Computed values

With revPBE, we obtain for Ti5C2N3 (space group C2/m) a volume of 10.0 Å³ per atom.
With r²SCAN, we obtain for orthorhombic Cu₄In₃Sn (space group Pmm2) (-1.2% [001] uniaxial strain) a volume of 17.6 Å³ per atom.
With PET-OMat-S (machine-learned potential), we obtain for MnFe2Pd4Ni5 (space group Pmmm) a volume of 12.8 Å³ per atom.
With r²SCAN+D3(BJ), we obtain for orthorhombic Br₂Cu₂Se (space group Pmmm) a volume of 26.4 Å³ per atom.
With PET-OMAD-S (machine-learned potential), we obtain for MnP-type NiSi (space group Pnma) (at a pressure of 8 GPa) a volume of 11.3 Å³ per atom. Measurements on NiSi (Pnma) at ambient pressure find a volume of 12.15 Å³/atom (diffraction).
With PET-OMat-S (machine-learned potential), we obtain for tetragonal BiCa₂O₆V (space group I4/m) a volume of 13.4 Å³ per atom.
With PET-OMat-S+D3(BJ) (machine-learned potential), we obtain for 2H-GaSb a volume of 28.8 Å³ per atom.
Calculations on tetragonal BrCuMgP (space group P4/mmm) with GGA-PBE yield a volume of 18.9 Å³ per atom.
Calculations on hexagonal HfMoN₂ (space group P-6m2) with r²SCAN yield a volume of 10.7 Å³ per atom.
Calculations on rhombohedral Hf₃N₈Si₃ (space group R-3m) with GGA-PBEsol yield a volume of 10.7 Å³ per atom.
Calculations on tetragonal CaO₆SrTi₂ (space group P4mm) ((001) plane strained biaxially by +3.6%) with rigid-ion Morse (force field) yield a volume of 12.2 Å³ per atom.
Calculations on tetragonal CaO₄Sr (space group I422) (+3% [001] uniaxial strain) with GGA-PBEsol yield a volume of 12.6 Å³ per atom.
Calculations on WTi3Si4 (space group Pm) with GGA-PBEsol yield a volume of 14.3 Å³ per atom.
Calculations on scheelite-type PbWO4 (space group I41/a) with r²SCAN+rVV10 yield a volume of 14.8 Å³ per atom. Experimentally, it has a volume of 14.91 Å³/atom (1 K, diffraction).
With PBE+D3(BJ), we obtain for trigonal MoS₄W (space group P-3m1) ((0001) plane strained biaxially by +0.5%) a volume of 17.5 Å³ per atom.
Calculations on cubic C₄Si₃Sn (space group P-43m) (+0.5% [111] uniaxial strain) with LDA yield a volume of 11.3 Å³ per atom.
Calculations on cubic antiperovskite Ca₃OSn ((001) plane strained biaxially by +0.75%) with optB86b-vdW yield a volume of 22.3 Å³ per atom. When unstrained Ca3OSn (Pm-3m) is measured, the volume is 22.59 Å³/atom (diffraction).
Calculations on rhombohedral NiPd (space group R-3m) with GGA-PBEsol yield a volume of 12.7 Å³ per atom.
Calculations on cubic NbO₃Sr with r²SCAN yield a volume of 13.2 Å³ per atom. In experiments on NbO3Sr (Pnma), the volume is 13.07 Å³/atom (diffraction).
With GGA-PBEsol, we obtain for hexagonal HfN₂Zr (space group P-6m2) ((0001) plane strained biaxially by -2.4%) a volume of 11.2 Å³ per atom.
Calculations on cubic Cd₄SSe₃ (space group P-43m) ((001) plane strained biaxially by -0.5%) with GGA-PBE yield a volume of 28.8 Å³ per atom.
Calculations on trigonal HfN₃VZr (space group P-3m1) (0% unlike-species pairs, P-3m1 ordering) with LDA yield a volume of 10.4 Å³ per atom.
Calculations on tetragonal CoGa₇La₂ (space group P-4m2) with GGA-PBE yield a volume of 19.8 Å³ per atom.
Calculations on monoclinic AlO₆Sc₃ (space group Cm) with rigid-ion Morse (force field) yield a volume of 11.4 Å³ per atom.
With GGA-PBEsol, we obtain for NbTi3Si2Ge2 (space group Pmmm) (+2% uniaxial strain along [001]) a volume of 15.2 Å³ per atom.
With GGA-PBE, we obtain for rock-salt SnS (space group Fm-3m) (+1% biaxial strain in the (001) plane) a volume of 25.4 Å³ per atom. As measured, unstrained SnS (Fm-3m) has a volume of 24.39 Å³/atom (diffraction).
Calculations on trigonal CdNSbSi (space group P3m1) (at a pressure of 1.5 GPa) with LDA yield a volume of 19.9 Å³ per atom.
With GGA-PBEsol, we obtain for CdHgSTe (space group P3m1) (+2.4% uniaxial strain along [0001]) a volume of 29.7 Å³ per atom.
With r²SCAN, we obtain for monoclinic C₅Mo₆ (space group C2/m) a volume of 10.9 Å³ per atom.
With GGA-PBE, we obtain for tetragonal HfO₈PbSi₂ (space group I-4m2) a volume of 11.5 Å³ per atom.
With revPBE, we obtain for cubic Mo (space group Im-3m) a volume of 16.0 Å³ per atom. When it is measured, the volume is 15.58 Å³/atom (diffraction).
Calculations on Ba2ScGaO4F2 (space group I4/mmm) (+0.5% biaxial strain in the (110) plane) with MACE-MPA-0 (machine-learned potential) yield a volume of 14.3 Å³ per atom.